When Cu₂ZnSiS₄ in Pmn2₁, no. 31 is calculated with AM05, the cell parameter a is 7.296 Å, the lattice constant b is 6.366 Å and the lattice parameter c is 6.080 Å. Measurements on Cu2ZnSiS4 (Pmn21) find a = 7.437, b = 6.4, c = 6.139 Å (single crystal, 296 K, single-crystal X-ray diffraction, on the paper's own axes). We ran vdW-DF2 on zinc-blende BP in F-43m (remark: without LO-TO splitting) and found that its maximum zone-center phonon frequency (no LO-TO splitting) is 772 cm^-1. Experimentally, BP (F-43m) has a highest zone-centre phonon of 794 cm⁻¹ (zinc blende, 300 K, Raman scattering). When Ba₄Ge₃S₉Cl₂ in P6₃, no. 173 is calculated with PBE0, the theoretical Eg^dir is 4.62 eV. Experimentally, it has a band gap of 2.91 eV (hexagonal). When K₂Mn(SO₄)₂·2H₂O in P-1, no. 2 (r2SCAN+U relaxed structure) is calculated with r2SCAN0, the theoretical band gap is 7.1 eV.